DFT results

| Formula | Space group | Case | Method | Remark | Result | experimental value |
|---|---|---|---|---|---|---|
| tetragonal CoLuMnSi<sub>2</sub> | I-4m2 | neutral point defect V<sub>Co</sub>, vs. pure elements, 25 atoms/cell | DFT-PBE | - | E<sub>f</sub> 2.26 eV | - |
| wurtzite InSb | - | - | DFT-PBE | - | volume per atom 36.5 Å³ per atom | InSb (F-43m): volume = 33.98 Å³/atom (diffraction) |
| hexagonal BrCl<sub>2</sub>Na<sub>3</sub> | P-6m2 | - | LAK | doubtful: it includes the strain energy of another functional's geometry | enthalpy of formation -2.04 eV atom⁻¹ | - |
| ScInGa2N4 | P1 | - | DFT-PBEsol | - | ρ 5.659 g cm⁻³; mean nearest-neighbour (NN) spacing 1.992 angstrom; lattice constant a 6.301 angstrom; lattice constant b 6.358 angstrom; lattice parameter c 6.636 angstrom; average distance from In to its 4 nearest neighbors 2.137 angstrom | - |
| cubic ordered Ta<sub>0.5</sub>Nb<sub>0.5</sub>Co<sub>3</sub> | Fm-3m | point defect Mo<sub>Ta</sub>, 1-in-4 replacement | rev-vdW-DF2 | - | density of electronic states g(E) within roughly 0.4 eV on either side of the Fermi level 0.987 states/eV per atom | - |
| tetragonal NbRh | P4/mmm | - | DFT (r2SCAN) | - | lattice constant a 2.853 angstrom; lattice parameter c 3.842 angstrom | a = 2.842, c = 3.809 Å (diffraction) |
| cubic Cr | Im-3m | (001) surface plane, 12.7 Å thick | DFT (r2SCAN) | doubtful | net magnetic moment μ 0.46 μB/atom | - |
| trigonal Mg<sub>5</sub>O<sub>6</sub>Zn | P31m | - | WC | - | theoretical band gap 2.84 eV | - |